Computed values

Sc3Se [Pnma] | rev-vdW-DF2 | density of states within about 0.4 eV of the Fermi energy: 1.091 states/eV per atom
(11-20)-oriented hexagonal Nb2WCN2 surface [P-6m2, No. 187], 8.8 Å thick | PBEsol | specific surface energy: 2.99 J/m²
Ga6AsSb5 [C2], Zn substituting for Ga (next to 4 Sb), 1 in 24 | BEEF-vdW (remark: doubtful: it includes the strain energy of another functional's geometry) | substitution energy E_sub: 0.44 eV
Y4ScSe7 [Cm], neutral Sc-on-Y antisite (site 3 of 4), 36-atom cell, from the pure elements | MACE-MPA-0 (machine-learned potential) | formation enthalpy: 0.81 eV
(101)-oriented tetragonal Ti4IrRh surface [P4/mmm, No. 123], 5.8 Å thick | optB88-vdW | density of states within about 0.2 eV of the Fermi energy: 1.072 states/eV per atom
2H-NbS2, gadolinium incorporated on the niobium sublattice, 1 out of 8 | MS-B86bl (remark: doubtful: it includes the strain energy of another functional's geometry) | substitution energy E_sub: 0.12 eV
orthorhombic Ag2InAsSe4 [Aem2, No. 39] | PBEsol | average volume per atom: 26.5 Å^3/atom
VMoC [P3m1], (11-20) surface, 4.4 Å film | r2SCAN | computed electronic band gap: 0.00 eV; vs experiment: bulk VMoC (hexagonal): band gap = 0 eV (a metal, no gap)
orthorhombic Cu2ZnGeTe2Se2 [Fmm2, No. 42] | PBEsol | average volume per atom: 24.0 Å^3/atom
NiAgCu4Al2 [R3m], (11-20) surface, 6.2 Å film | PBEsol | specific surface energy: 1.53 J/m²
monoclinic Sr2LuNbO6 [P2_1/c, No. 14] | r2SCAN | a: 5.774 Å | b-axis length: 5.826 Å | c-axis lattice parameter: 10.00 Å; vs experiment: a = 5.781, b = 5.81 Å (powder, synchrotron X-ray diffraction, on the paper's own axes)
(11-20)-oriented trigonal SrAl2Ge2O8 surface [P-3, No. 147], 8.0 Å thick | LDA | computed electronic band gap: 1.83 eV
cubic RuZn6 [Fm-3m, No. 225] | WC | density of states within about 0.4 eV of the Fermi energy: 0.348 states/eV per atom
monoclinic Pt3Pd4Au [C2/m, No. 12], neutral gold on the palladium site (next to 3 Au, 4 Pd and 5 Pt), supercell size: 32 atoms, reference: pure elements | r2SCAN | formation enthalpy: 0.11 eV
tetragonal TlInAl2Po4 [I422, No. 97] | PBEsol | ΘD (elastic): 149.2 K
monoclinic NaZnSO4F [C2/c, No. 15], chlorine incorporated on the oxygen sublattice (site 2 of 2), 1 out of 16 | HSE06 | substitution energy E_sub: 3.19 eV
tetragonal Cs2SeF4Cl2 [I4/m, No. 87] | PBEsol (remark: without LO-TO splitting) | top zone-centre optical mode: 487 cm-1
hexagonal Ni3AuIn2 [P-6m2, No. 187] | LDA | density of states within about 0.4 eV of the Fermi energy: 0.743 states/eV per atom
(0001)-oriented rhombohedral Ta2Mo3 surface [R-3m, No. 166], 9.3 Å thick | PET-OMat-S (machine-learned potential) | specific surface energy: 3.19 J/m²
tetragonal Ta2Ru3 [I4/mmm, No. 139], neutral ruthenium-site vacancy (next to 6 Ru and 8 Ta), Ru-rich limit, 25-atom supercell | r2SCAN | formation enthalpy: 1.81 eV
In3P2Sb [Cm] | HSE06 | computed energy separation between the highest filled and lowest empty states: 0.141 eV
(101)-oriented tetragonal Mn4FeNi5 surface [P4/mmm, No. 123], 10.7 Å thick | HSE06 (remark: doubtful) | spin polarization P close to the Fermi level: 26.76 %
(010)-oriented orthorhombic NiPS surface [Pca2_1, No. 29], 11.0 Å thick | LDA | density of states within about 0.2 eV of the Fermi energy: 0.545 states/eV per atom
tetragonal RuAl2 [I4/mmm, No. 139], vanadium incorporated on the aluminum sublattice, 1 out of 18 | PBEsol | substitution energy E_sub: 1.52 eV